Computed values

rev-vdW-DF2 predicts that the pyrite-type palladium diselenide(001) surface (thickness t = 9.4 Å) has a vacuum work function of 5.01 eV. When PdSe2 (puckered pentagonal layered, Pbca) is measured, the work function is 4.88 eV (film, 20 layers, Kelvin probe force microscopy).
DFT (PBE) predicts that MgV2O6 (C2/m) has a calculated bandgap of 2.45 eV.
DFT (PBEsol) predicts that NiCu3 (Pmmm) has a length of lattice vector a of 2.509 Å, a lattice parameter b of 3.526 Å, a c-axis length of 5.028 Å, a calculated density of 9.305 g cm⁻³, an average nearest-neighbor distance of 2.489 Å and a minimum interatomic distance of 2.476 Å.
DFT (r2SCAN) predicts that a 2D form of trigonal HSi (P-3m1, #164) (1 ML) (remark: doubtful: it includes the strain energy of another functional's geometry) has a heat of formation of 0.04 eV/atom.
DFT (LDA) gives the (001) surface of rock-salt MgSe (Fm-3m) (5.4 Å film) a surface energy per unit area of 0.42 J/m2.
DFT (PBEsol) predicts that Ge substituting for Al (site 1 of 4) in InAl2N3 (P3m1) (1 in 12) has an energy of substitution of 2.93 eV.
HSE06@PBE predicts that the orthorhombic ordered InSe0.5S0.5(100) surface (Pmn2_1, #31) (thickness t = 6.1 Å) has an electron affinity of 4.52 eV.
DFT (r2SCAN) predicts that the (100) surface of Co2NiSi6 (Immm) (5.7 Å film) has a calculated bandgap of 0.00 eV.
DFT (PBEsol) predicts that neutral interstitial O in rutile vanadium dioxide (24-atom host supercell) has a density of electronic states g(E) within roughly 0.4 eV on either side of the Fermi level of 0.512 states/eV per atom, a spin polarisation near the Fermi level of 68.33 %, a total spin magnetic moment of the cell of 7.817 μB and a largest atomic spin magnetic moment of 0.828 μB.
SevenNet-0 (machine-learned potential) predicts that AgCd (Pm-3m) has a heat of formation of -0.05 eV/atom. In experiments on it, the formation enthalpy is -10.9 kJ/mol (298 K).
DFT (PBE) predicts that Ga3AlN2P2 (Cm) has a calculated direct gap Eg,dir of 0.527 eV.
MACE-MPA-0 (machine-learned potential) predicts that the rhombohedral ordered CdS0.5Se0.5(11-20) surface (R3m, #160) (thickness t = 4.2 Å) has a surface energy per unit area of 0.22 J/m2.
DFT (PBEsol) predicts that monoclinic HfSe2TaTe2 (Pm, #6) has a density of electronic states g(E) within roughly 0.2 eV on either side of the Fermi level of 0.441 states/eV per atom.
DFT (PBE) predicts that CrNbO4 (I41md) has a largest atomic spin magnetic moment of 2.941 μB.
PBEsol+D3 predicts that the B1 zinc oxide(001) surface (thickness t = 4.3 Å) has a surface energy per unit area of 1.36 J/m2.
DFT (PBEsol) predicts that a slab model of the (100) surface of ordered Ba0.8Sr0.2 (slab thickness ca. 11 Å, Miller indices {210} in the underlying cubic lattice, Ca substitution at the outermost Ba positions) has a density of electronic states g(E) within roughly 0.2 eV on either side of the Fermi level of 1.182 states/eV per atom.